{"compound": "SrAuGe", "space_group": "P6̄m2, no. 187", "system": "no spin", "method": "r²SCAN", "bulk modulus B [GPa]": 58}
{"compound": "KLa₂V₃O₉", "space_group": "C2/m, no. 12", "method": "r²SCAN", "formation energy per atom [eV per atom]": -3.05}
{"compound": "K₃CrTe₂", "space_group": "Ibam, no. 72", "method": "r²SCAN+rVV10", "magnetic moment [μ_B/atom]": 0.00}
{"compound": "Mn₂Co₄SnSb", "space_group": "I4₁/amd, no. 141", "method": "GGA-PBE", "magnetic moment [μ_B/atom]": 1.38, "lab value": "Co2MnSn0.5Sb0.5 (alloy, Fm-3m): saturation moment per atom 1.315 μB (5 K, SQUID)"}
{"compound": "KSiBO4", "space_group": "C2", "method": "HSE", "theoretical E_gap [eV]": 6.66}
{"compound": "YbAs2", "space_group": "Cmcm", "method": "r²SCAN", "D_calc [g/cm3]": 8.50, "ΔE vs. competing phases [meV/atom]": 15, "atomization energy per atom [eV per atom]": 3.51, "D(EF) [per eV per atom]": 0.54}
{"compound": "NH4PF4", "space_group": "C2/m", "method": "r²SCAN+D4", "magnetic moment [μ_B/atom]": 0.00}
{"compound": "Sc₄CoGe", "space_group": "P4/mcc, no. 124", "method": "r²SCAN", "largest local moment [Bohr magnetons]": 0.78, "spontaneous magnetization [T]": 0.00, "magnitude of the spin polarisation of the Fermi-level density of states [%]": 0.0, "magnetic energy difference ΔE = E_other − EFM (lowest-energy other order) [meV per magnetic atom]": -43}
{"compound": "CsBiS₂", "space_group": "C2/c, no. 15", "method": "r²SCAN+rVV10", "magnetic moment [μ_B/atom]": 0.00}
{"compound": "BaSiTeO6", "space_group": "P312", "method": "HSEsol", "formation energy per atom [eV per atom]": -2.26}
{"compound": "Pt₃Sn", "space_group": "I4/mmm, no. 139", "method": "GGA-PBE", "formation energy per atom [eV per atom]": -0.34, "lab value": "Pt3Sn (phase not stated): formation enthalpy -200 kJ/mol"}
{"compound": "PmNiO3", "space_group": "Pnma", "method": "r²SCAN+U", "remark": "4f moments left out", "magnetic moment [μ_B/atom]": 0.20}
{"compound": "Li₃AlP₂", "space_group": "Cmce, no. 64", "method": "r²SCANh", "magnetic moment [μ_B/atom]": 0.00}
{"compound": "vacancy-ordered double perovskite cesium titanium(IV) iodide", "method": "rev-vdW-DF2", "cell volume per atom [Å3/atom]": 41.1}
{"compound": "Pb₂Cu₅O₈", "space_group": "Imm2, no. 44", "method": "r²SCAN", "largest local moment [Bohr magnetons]": 0.58, "spontaneous magnetization [T]": 0.06}
{"compound": "TlBiF6", "space_group": "R-3", "method": "r²SCAN", "cell volume per atom [Å3/atom]": 16.6}
{"compound": "Mn₄FePt₅", "space_group": "P4/mmm, no. 123", "method": "r²SCAN", "formation energy per atom [eV per atom]": -0.67}
{"compound": "Hf₄Os₅Si", "space_group": "P4/mmm, no. 123", "method": "r²SCAN", "cell volume per atom [Å3/atom]": 16.2}
{"compound": "Tl₂NiF₄", "space_group": "I4/mmm, no. 139", "method": "r²SCAN+rVV10", "D_calc [g/cm3]": 8.07, "ΔE vs. competing phases [meV/atom]": -10, "atomization energy per atom [eV per atom]": 3.98}
{"compound": "RbZnSb", "space_group": "P6₃/mmc, no. 194", "method": "r²SCAN", "D_calc [g/cm3]": 4.48, "ΔE vs. competing phases [meV/atom]": -112, "atomization energy per atom [eV per atom]": 2.09}
{"compound": "Ba₂CuPdO₄", "space_group": "P2₁/m, no. 11", "method": "r²SCAN+rVV10", "formation energy per atom [eV per atom]": -1.85}
{"compound": "TlMnRhSe₃", "space_group": "P6₃mc, no. 186", "method": "r²SCAN", "largest local moment [Bohr magnetons]": 4.13, "spontaneous magnetization [T]": 0.00, "magnetic energy difference ΔE = E_other − EFM (lowest-energy other order) [meV per magnetic atom]": -132}
{"compound": "SrY₂TiO₆", "space_group": "P2₁, no. 4", "method": "derived from the RPA on formation and cohesion (on PBEsol's orbitals)", "E_form(RPA) normalised by the number of O atoms [eV]": -5.89}
{"compound": "Rb3Au3Sn2", "space_group": "R-3m", "method": "r²SCAN", "magnetic moment [μ_B/atom]": 0.00}